| crystal | space group | system | theory | remark | volume [Å³ per atom] | experimental value |
|---|---|---|---|---|---|---|
| CuRu | Pm$\bar{3}$m | - | PBEsol | - | 12 | - |
| tetragonal zirconia | - | +0.5% axial strain in the [001] direction | PBE | - | 11 | unstrained ZrO2 (P42/nmc): volume = 11.16 Å³/atom (diffraction) |
| Cd$_{2}$AsI | R3m | - | PET-OMat-S+D3(BJ) (machine-learned potential) | - | 33 | - |
| Mg2Zn2S3Se | P3m1 | +1.6% biaxial strain in the (10-10) plane | BLYP+D3 | - | 23 | - |
| Ga3PAs2 | P3m1 | +1% biaxial strain in the (0001) plane | PBE | - | 23 | - |
| Co$_{2}$CaPAs | I4mm | - | MACE-MPA-0 (machine-learned potential) | doubtful: it relaxed to a cell whose proportions differ from the given one's by over 8% | 16 | - |
| stannite-type ZnCu$_{2}$GeTe$_{4}$ | - | - | PET-OMat-S (machine-learned potential) | - | 28 | - |
| aluminum niobate (AlNbO$_{4}$) | Pbcn | (001)-plane biaxial strain: -2.4% | r²SCAN | - | 10 | - |
| Ba$_{2}$Ge | Pnma | - | PET-OMAD-S (machine-learned potential) | - | 37 | volume = 38.42 Å³/atom (diffraction) |
| CrMoO6 | P4/mmm | - | PBE | - | 13 | - |
| fcc platinum | - | - | CHGNet 0.3.0 (machine-learned potential) | - | 16 | volume = 15.09 Å³/atom (diffraction) |
| Ba$_{2}$CsPI$_{2}$ | P$\bar{6}$m2 | - | MACE-MPA-0 (machine-learned potential) | - | 45 | - |